[r²SCAN] Ta2CN in P3m1: volume = 13.5 Å³ per atom
[HISS+SOC] PdPt3In4 in Im-3m: volume = 17.4 Å³ per atom
[r2SCAN+D3(BJ)] TiSn4S4Se6 in P3m1 (remark: doubtful): mean electron effective mass = 0.40 electron masses
[DFT-LDA] LaTaN2O in P4mm (remark: doubtful): hole mass (harmonic mean over directions) = 0.321 m_e
[DFT-LDA] Si₂₀H₄₆N₂O₂Zn₂ in P1̄ (remark: doubtful: it includes the strain energy of another functional's geometry): formation energy = -0.15 eV per atom
[HSE] La₂LiO₃H in Immm: longest distance from H to its first shell of neighbours = 1.778 Å
[DFT-LDA] TaBiS₄ in P2/m: lowest optical phonon at the zone centre (negative if imaginary) = -58.02 cm⁻¹
[MS-B86bl] Al6MoO12 in R-3 (remark: doubtful): hole mass (harmonic mean over directions) = 2.656 m_e
[GW (G0W0@r2SCAN)] alpha-Cu₂BaSe₂, +3% biaxial strain in (001), no Poisson relaxation: onset of strong absorption (10 per μm) = 2.175 eV, reflectance at 589 nm = 29.47 %, refractive index at 589 nm = 3.318, extinction coefficient at 589 nm = 0.415, refractive index at 193 nm = 2.220, extinction coefficient at 193 nm = 1.980
[SCAN] Cd6SSeTe4 in P3m1: calculated smallest direct gap = 0.522 eV
[r²SCAN] Al₅NiCoTa in Pmm2: formation energy = -0.33 eV per atom
[HSE06+D3(BJ)] Bi₂SrO₄ in C2/m: calculated band gap = 3.70 eV
[MACE-MPA-0+D3(BJ) (machine-learned potential)] SiIBr₂ in C2/m: formation energy = -0.93 eV per atom
[AM05] Co₄RhNb in F4̄3m, tetrahedral spin order: density of states within about 0.2 eV of the Fermi level = 2.321 states/eV per atom, largest spin moment on one atom = 0.003 μB, energy relative to the parallel start = 63.51 meV per Co atom
[r²SCAN] PtRh₆ in C2/m, uniaxially strained by +1.6% along [010]: longest distance from Rh to its first shell of neighbours = 2.746 Å, mean transverse strain = -0.494 %
[r2SCAN+D3(BJ)] NbSe₂ in P6₃/mmc: volume = 21.7 Å³ per atom [observed: NbSe2 (P-6m2): volume = 21.56 Å³/atom (diffraction)]
[LDA (VWN)] Rh₆NdGe₄ in P6̄m2, P = 16 GPa: calculated band gap = 0.00 eV
[r²SCAN] V₃B₂ in P4/mbm: lattice constant a = 5.706 Å, lattice constant c = 3.011 Å, density = 5.910 g/cm³, mean distance to the nearest neighbour = 2.083 Å, shortest distance from B to its first shell of neighbours = 1.787 Å, longest distance from B to its first shell of neighbours = 1.787 Å [observed: a = 5.746, c = 3.032 Å, density = 5.6 g/cm³ (U3Si2 type)]
[GGA-PBEsol] CuRu₂Ti₃ in P4/mmm: formation energy = -0.51 eV per atom
[HSE] MgBeZn4S6 in Cm, +1% uniaxial strain along [100]: longest distance from S to its first shell of neighbours = 2.445 Å, mean transverse strain = -0.289 %
[PBEsol+DMFT] CrRu2Ir6 in C2/m, +0.8% biaxial strain in the (001) plane: largest lasting moment of a d shell in the paramagnet = 0.414 μB, largest instantaneous moment of a d shell = 2.098 μB, mass enhancement of the quasiparticles = 1.128
[TM] NbRbCs₂OF₅ in I4mm (remark: doubtful: it includes the strain energy of another functional's geometry): formation energy = -2.87 eV per atom
[rev-vdW-DF2] Al₃Se₂S in P3m1, lattice fixed to that of Ga₃Se₂S: shear modulus (Hill average) = 21.49 GPa, Young's modulus (Hill average) = 53.62 GPa, elastic constant C11 = 95.28 GPa, elastic constant C12 = 25.37 GPa, elastic constant C13 = 14.09 GPa
[AM05] Al7P2As3Bi2 in R3m: density of states within about 0.4 eV of the Fermi level = 0.080 states/eV per atom
[rVV10+U] MnLaSbO₆ in P312 (remark: without LO-TO splitting): highest zone-center phonon frequency = 641 cm⁻¹
[PET-OMAD-S (machine-learned potential)] SnSc₂ZnN₄ in Pm: formation energy = -0.90 eV per atom
[r²SCAN] SnHgPb₂S₄ in Pmm2 (remark: doubtful): refractive index at 589 nm = 4.266
[MACE-MPA-0 (machine-learned potential)] β-ZnCePO, +0.75% biaxial strain parallel to (101̄0): energy relative to the unstrained cell = 1.068 meV/atom, mean in-plane stress, positive in tension = 1.274 GPa
[PET-OMAD-S (machine-learned potential)] TiAl2 in Pmmn, -0.75% biaxial strain in the (001) plane: energy relative to the unstrained cell = 1.048 meV/atom, mean in-plane stress, positive in tension = -1.379 GPa
[optB88-vdW] TiZrGe₂O₈ in I4̄ (remark: doubtful): mean electron effective mass = 6.89 electron masses
[CHGNet 0.3.0+D3(BJ) (machine-learned potential)] CuBaSb in P6₃/mmc, +1.5% biaxial strain parallel to (101̄0): energy relative to the unstrained cell = 1.600 meV/atom, mean in-plane stress, positive in tension = 0.649 GPa
[r²SCAN] Ru₁₀TiTa in Pmmm: density of states within about 0.4 eV of the Fermi level = 0.970 states/eV per atom